Simulation summary

SrAg6F8 (R-3) (-1.5% uniaxial strain along [1-100]) was studied in r²SCAN (remark: doubtful: the cell may not be fully relaxed), where its lowest zone-center optical phonon frequency (negative if imaginary) equals 28.06 cm-1 and its one-third of the trace of the high-frequency dielectric tensor equals 3.395.
Measurements on unstrained CdAs2 (I4122) find a band gap of 1.0 eV (approximate value, crystalline). Within DD-r2SCANH, CdAs₂ (I4₁22, no. 98) (biaxially strained by -1.5% in the (110) plane) is found to have a computed band gap of 1.06 eV.
Within SevenNet-0 (machine-learned potential), Mg2AlTaO6 (Fm-3m) is found to have a V/N of 11.1 Å3/atom.
Sn₃Ge₈Si (P3m1, no. 156) ([112̄0], [0001] shear strain component = +4.5%) was studied in GGA-PBEsol, where its energy relative to the unstrained structure equals 4.807 meV per atom and its shearing stress (τ) equals 1.329 GPa.
Sc2Ru4BCSi2 (Amm2) (on the lattice of Sc2Co4BCSi2) was studied in PET-OMat-S (machine-learned potential) (remark: without LO-TO splitting), where its highest-frequency Γ mode without LO–TO splitting equals 764 cm-1.
B₃N₂P (I4̄m2, no. 119) (+1.5% strain applied along the [100] axis) was studied in AM05, where its energy relative to the unstrained structure equals 2.920 meV per atom and its longitudinal stress in uniaxial tension (+) or compression (−) equals 8.233 GPa.
HfZrS2Se2 (Cm) (+3% uniaxial strain along [010]) was studied in optB88-vdW (remark: without LO-TO splitting), where its highest-frequency Γ mode without LO–TO splitting equals 297 cm-1.
Within r²SCAN, CuAuZnSiSe₄ (I4̄, no. 82) is found to have a computed band gap of 0.73 eV.
Within LDA, WAg2Ni (Pmmm) is found to have a V/N of 14.4 Å3/atom.
Na₂ThBr₆ (P3̄1m, no. 162) was studied in PET-OMat-S+D3(BJ) (machine-learned potential), where its formation energy per atom equals -1.94 eV/atom.
Within PET-OMAD-S (machine-learned potential), Y2PdAg (Fm-3m) is found to have a polycrystalline shear modulus in the Voigt-Reuss-Hill approximation of 29.70 GPa, a Hill-averaged Young's modulus of 79.63 GPa, an elastic stiffness constant C11 of 117.1 GPa, an elastic stiffness constant C12 of 66.24 GPa, an elastic stiffness constant C44 of 32.94 GPa and a Poisson's ratio (Voigt–Reuss–Hill average) of 0.341.
TaMo5 (Cmmm) (+2% biaxial strain in the (001) plane, other dimensions held) was studied in r²SCAN, where its mean nearest-neighbour distance equals 2.755 Å, its shortest Mo nearest-neighbour distance equals 2.743 Å and its longest Mo–X distance (X = first-shell neighbor) equals 2.816 Å.
In the lab, unstrained AgAlS2 (P3m1) shows a volume of 18.14 Å³/atom (diffraction). AgAlS₂ (P3m1, no. 156) (biaxially strained by -3% in the (0001) plane) was studied in GGA-PBEsol, where its V/N equals 17.1 Å3/atom.
When unstrained CuNbO3 (C2/m) is measured, the smallest direct gap is 2.09 eV (powder, diffuse reflectance). CuNbO3 (C2/m) (+1% biaxial strain in the (001) plane) was studied in HSE06, where its computed minimum vertical band gap equals 2.376 eV, its energy relative to the unstrained structure equals 1.052 meV per atom and its direction-averaged in-plane stress σip (positive for tension) equals 1.233 GPa.
Within WC, AuSiAs (R3m) is found to have a hole conductivity effective mass (directional harmonic mean) of 0.250 m_0.
SnZnTe2 (R3m) (at 1 GPa) was studied in MS0, where its computed minimum vertical band gap equals 0.561 eV.
Within r2SCAN+rVV10, GeSe (R3̄m, no. 166) ([11̄00], [112̄0] shear strain component = +3.6%) is found to have a lowest zone-center optical phonon frequency (negative if imaginary) of 66.47 cm-1.
LuMoN₃ (Cmcm, no. 63) was studied in GGA-PBEsol, where its electron effective mass equals 0.71 m_0.
Within SevenNet-l3i5 (machine-learned potential), Hf2CAs (P63/mmc) is found to have a polycrystalline shear modulus in the Voigt-Reuss-Hill approximation of 75.27 GPa, a Hill-averaged Young's modulus of 196.6 GPa, an elastic stiffness constant C11 of 260.3 GPa, an elastic stiffness constant C12 of 112.3 GPa, an elastic stiffness constant C13 of 137.2 GPa and an elastic stiffness constant C33 of 223.3 GPa.
Within MN12-SX, TaVSi₂Sb₂ (P4mm, no. 99) is found to have a DOS near EF (about ±0.2 eV) of 0.102 states/eV per atom.
RuAuZn₂ (Fm3̄m, no. 225) (in the unit cell of RuCuZn₂) was studied in r²SCAN, where its electron-phonon coupling strength λ equals 0.083 and its electron mean free path λ (300 K) equals 35.35 nm.
In the lab, MgSe (F-43m) shows a band gap of 4.0 eV (zincblende). zinc-blende MgSe (F-43m) was studied in rSCAN, where its computed band gap equals 3.28 eV.
CrTiAs2 (P-3m1) (on the lattice of CrHfAs2) was studied in LDA, where its magnetization M equals 0.00 μB/atom.
Rh2PtAl (P4/mmm) was studied in PET-OMat-S (machine-learned potential), where its V/N equals 14.3 Å3/atom.
Lu₂Pt₂Al (Immm, no. 71) was studied in SevenNet-l3i5 (machine-learned potential), where its polycrystalline shear modulus in the Voigt-Reuss-Hill approximation equals 28.17 GPa, its Hill-averaged Young's modulus equals 78.23 GPa, its Poisson's ratio (Voigt–Reuss–Hill average) equals 0.389, its vL (polycrystal) equals 3.505 km/s, its isotropic aggregate VS equals 1.496 km/s and its Debye temperature derived from elastic moduli equals 184.7 K.
Within AM05, SrCa2PbTe2Se2 (P2/m) is found to have a computed band gap of 1.96 eV.
Within r2SCAN+rVV10, MnP (Cmcm) is found to have a DOS near EF (about ±0.2 eV) of 0.658 states/eV per atom and a mean Fermi velocity ⟨vF⟩ of 2.104 10⁵ m/s.
Within r²SCAN, Ag₂HgGeS₂TeSe (P1, no. 1) (in the unit cell of Ag₂HgSnS₂TeSe) is found to have a mean nearest-neighbour distance of 2.461 Å and a ⟨dNN⟩ (Ge site, 4-fold coordination) of 2.398 Å.
Within r²SCAN, Mn₂PtGe (P4/mmm, no. 123) (-3.6% strain applied along the [100] axis) is found to have a magnetization M of 1.96 μB/atom.
Within GGA-PBEsol, NbCoP (P6̄2m, no. 189) is found to have a formation energy per atom of -0.94 eV/atom.
Sn₂Cu (C2/c, no. 15) was studied in HSE06, where its V/N equals 22.2 Å3/atom.
Within MACE-MPA-0 (machine-learned potential), InGa₂Al₃As₄Bi₂ (Cm, no. 8) is found to have a V/N of 27.5 Å3/atom.